Simulation summary

Within B3LYP, TiFeI6 (R3, rhombohedral) is found to have a largest spin moment on one atom of 3.576 μB.

Within PBE+D3(BJ), MgTe (Fm-3m) (+1% uniaxial strain along [111]) is found to have a theoretical smallest direct gap of 2.304 eV. In the lab, unstrained MgTe (F-43m) shows a band gap of 3.6 eV.

Within MACE-MPA-0 (machine-learned potential), rutile PtO2 is found to have a volume of 11 Å³ per atom.

Within r2SCAN+rVV10, Ta3Si5 (P4/mmm) is found to have a theoretical band gap of 0.0 eV.

Within PBE+D3(BJ), ZrTiSe4 (P2/m, monoclinic) ((100) biaxial strain, ε = -0.5%) is found to have a volume of 22 Å³ per atom. Measurements on unstrained ZrTiSe4 (P2/m) find a volume of 23.13 Å³/atom (diffraction).

Within RPBE, RuGe (Pm-3m) is found to have a volume of 14 Å³ per atom.

BaSrZr2O6 (Fm-3m, cubic) (under an applied pressure of 16 GPa) was studied in vdW-DF, where its mean electron effective mass equals 0.46 electron masses.

Within rVV10, h-BN (under uniaxial strain of +1.5% in the [1-100] direction) is found to have a mean electron effective mass of 0.55 electron masses.

Within LAK, HfTaSi (Ima2, orthorhombic) is found to have a density of states within about 0.2 eV of the Fermi level of 0.485 states/eV per atom.

HfTa2NbC4 (I4/mmm) (+2.25% biaxial strain in the (110) plane) was studied in DFT-PBEsol, where its density of states within about 0.2 eV of the Fermi level equals 0.303 states/eV per atom, its energy relative to the unstrained cell equals 22.67 meV/atom and its mean in-plane stress, positive in tension equals 14.05 GPa.

PbTiO2S (P4/mmm, tetragonal) was studied in DFT-r2SCAN, where its volume equals 15 Å³ per atom.

Within MACE-MPA-0 (machine-learned potential), Nb2BO (R-3m, rhombohedral) is found to have an elastic constant C44 of 89.10 GPa, a Poisson's ratio (Hill average) of 0.344, a longitudinal speed of sound in a polycrystal of 6.798 km/s, a transverse speed of sound in a polycrystal of 3.311 km/s and an elastic Debye temperature of 486.6 K.

Li2TaNbO6 (P4/m, tetragonal) (under an applied pressure of 5 GPa) was studied in HSE06@PBE, where its theoretical smallest direct gap equals 4.178 eV.

YSc2InN4 (P2/m, monoclinic) (under +4.5% shear between [100] and [010]) was studied in DFT-PBEsol, where its mean distance to the nearest neighbour equals 2.253 Å, its shortest distance from N to its first shell of neighbours equals 2.221 Å and its longest distance from N to its first shell of neighbours equals 2.399 Å.

Within DFT-PBE, Ge2N2O (Cmc21, orthorhombic) ((001) biaxial strain, ε = +0.5%) is found to have a mean electron effective mass of 0.32 electron masses.

HfTi3Si2Ge2 (Pmmm) was studied in DFT-r2SCAN, where its density of states within about 0.2 eV of the Fermi level equals 0.508 states/eV per atom.